{"compound": "Sr2Cu3O5", "space_group": "Immm", "system": "(001) in-plane biaxial strain of -1.5%", "method": "GGA-PBEsol", "remark": "doubtful", "strain energy per atom [meV/atom]": 3.875}
{"compound": "TaNiSi2", "space_group": "Cmcm", "system": "same cell size and shape as ZrNiSi2", "method": "MACE-MPA-0 (machine-learned potential)", "Hill shear modulus [GPa]": 18.12, "Young's modulus (Voigt–Reuss–Hill average) [GPa]": 51.54, "Hill-averaged Poisson ratio": 0.422, "longitudinal sound velocity v_l (polycrystalline) [km/s]": 4.014, "shear sound speed (polycrystalline) [km/s]": 1.475, "Debye temperature from elastic constants [K]": 203.3}
{"compound": "Ge5STe4", "space_group": "R-3m", "method": "TASK", "remark": "doubtful: the gap is so narrow that the bands may be crossed or inverted", "theoretical E_gap [eV]": 0.04}
{"compound": "CrIr", "space_group": "P4/mmm", "method": "GGA-PBEsol", "average volume per atom [Å³ per atom]": 12.7}
{"compound": "NaGeP", "space_group": "P63mc", "method": "PET-MAD-S 1.6 (machine-learned potential)", "C44 [GPa]": 20.42, "Hill-averaged Poisson ratio": 0.226, "longitudinal sound velocity v_l (polycrystalline) [km/s]": 4.971, "shear sound speed (polycrystalline) [km/s]": 2.957, "Debye temperature from elastic constants [K]": 351.4}
{"compound": "CH6F6N3As", "space_group": "R-3m", "method": "r2SCAN+D3(BJ)", "effective mass of electrons [m_0]": 0.99}
{"compound": "BaSc2SnO6", "space_group": "P4/mmm", "method": "GGA-PBEsol", "mean density of states in a window of roughly ±0.2 eV centred on E_F [states/eV per atom]": 0.755}
{"compound": "PtCuAl2", "space_group": "Cmme", "method": "N12", "theoretical E_gap [eV]": 0.00}
{"compound": "UGe2", "space_group": "Cmmm", "system": "(100) in-plane biaxial strain of +4.5%", "method": "GGA-PBEsol", "net magnetic moment μ [μB per atom]": 0.63, "experimental value": "unstrained UGe2 (orthorhombic, ferromagnetic, Cmmm): saturation moment per atom = 0.4667 μB"}
{"compound": "Sc5Co4Sb", "space_group": "P4/mmm", "system": "spin-paired calculation", "method": "GGA-PBEsol", "mean density of states in a window of roughly ±0.4 eV centred on E_F [states/eV per atom]": 0.581, "total energy with respect to the ferromagnetically initialised solution [meV per Co atom]": 3.23}
{"compound": "Rb2NbO3F", "space_group": "I4mm", "method": "HSE", "remark": "doubtful", "effective mass of electrons [m_0]": 0.45}
{"compound": "ReNi4", "space_group": "I4/m", "method": "GGA-PBEsol", "bulk modulus B_0 [GPa]": 276}
{"compound": "TaTiRu2", "space_group": "P4/mmm", "method": "GGA-PBEsol", "formation energy per atom [eV atom⁻¹]": -0.53}
{"compound": "MgHg3Se3Te", "space_group": "Pmm2", "method": "GGA-PBEsol", "reflectance at 589 nm [%]": 46.69, "real refractive index (589 nm)": 4.173, "real refractive index (193 nm)": 1.149, "extinction coefficient at 193 nm": 1.582}
{"compound": "ZnCN2", "space_group": "R-3m", "method": "MN12-SX", "theoretical E_gap [eV]": 3.44, "experimental value": "ZnCN2 (I-42d): band gap = 4.32 eV (indirect gap)"}
{"compound": "Ag6GeSO8", "space_group": "I41/amd", "method": "HSE", "theoretical E_gap [eV]": 0.79}
{"compound": "YFe2C2", "space_group": "I4/mmm", "system": "same cell size and shape as LaFe2C2", "method": "HSE", "mean density of states in a window of roughly ±0.2 eV centred on E_F [states/eV per atom]": 0.277}
{"compound": "CaPt3B", "space_group": "P4mm", "method": "PET-OMat-S (machine-learned potential)", "Hill shear modulus [GPa]": 41.42, "Young's modulus (Voigt–Reuss–Hill average) [GPa]": 114.1, "C11 [GPa]": 217.3, "C12 [GPa]": 127.1, "C13 [GPa]": 123.9, "C33 [GPa]": 210.6}
{"compound": "WTi5Al2", "space_group": "P-4m2", "method": "HSE", "remark": "doubtful", "average volume per atom [Å³ per atom]": 16.5}
{"compound": "BaPd2Te4", "space_group": "P21/m", "method": "N12-SX", "theoretical minimum vertical band gap [eV]": 0.983}
{"compound": "Al6Te2Se3S", "space_group": "P3m1", "system": "(0001) in-plane biaxial strain of +1%", "method": "HSE06+D3", "theoretical E_gap [eV]": 1.79}
{"compound": "RuPt6Ni", "space_group": "P4/mmm", "method": "SevenNet-0 (machine-learned potential)", "lowest Γ-point phonon frequency excluding acoustic modes (imaginary reported as negative) [cm-1]": -82.92}
{"compound": "L12 Ni3Fe", "space_group": "Pm-3m", "method": "PBEsol+DMFT", "highest long-lived on-site d-electron moment in the paramagnetic (PM) phase [Bohr magnetons]": 2.565, "maximum instantaneous local moment of a d shell [Bohr magnetons]": 2.775}
{"compound": "IrHgSe4", "space_group": "P2/m", "method": "SevenNet-0 (machine-learned potential)", "formation energy per atom [eV atom⁻¹]": -0.18}
{"compound": "CaSnO3", "space_group": "R-3", "method": "HSE", "average volume per atom [Å³ per atom]": 13.4, "experimental value": "volume = 13.29 Å³/atom (diffraction)"}
{"compound": "Sr2HgGe", "space_group": "Pm-3m", "method": "r²SCAN", "remark": "doubtful", "reflectance at 589 nm [%]": 48.64, "real refractive index (589 nm)": 1.808, "extinction coefficient at 589 nm": 2.489, "extinction coefficient at 193 nm": 1.437}
{"compound": "CO2-III", "method": "r2SCAN+D3(BJ)", "bulk modulus B_0 [GPa]": 10, "experimental value": "CO2 (Pa-3): bulk modulus = 6.35 GPa (150 K, adiabatic)"}
{"compound": "Mg3TeSe2", "space_group": "Immm", "system": "(010) in-plane biaxial strain of +2%", "method": "GGA-PBEsol", "theoretical minimum vertical band gap [eV]": 0.741}
{"compound": "Ag2CdGeSSe3", "space_group": "Cm", "method": "LMBJ", "remark": "doubtful", "hole effective mass m_h* harmonically averaged over directions [m_0]": 0.464}
{"compound": "KRuO3", "space_group": "P21/c", "system": "(001) in-plane biaxial strain of +1%", "method": "r2SCAN+D3(BJ)-ATM", "net magnetic moment μ [μB per atom]": 0.20}
{"compound": "Y6NiGe2", "space_group": "P-62m", "system": "(10-10) in-plane biaxial strain of +2%", "method": "GGA-PBEsol", "average volume per atom [Å³ per atom]": 24.4}
{"compound": "layered perovskite Sr2TiO4", "system": "(001) in-plane biaxial strain of +1.5%", "method": "r2SCANh", "theoretical E_gap [eV]": 3.14, "experimental value": "unstrained Sr2TiO4 (I4/mmm): band gap = 3.5 eV (powder, UV-Vis against BaSO4)"}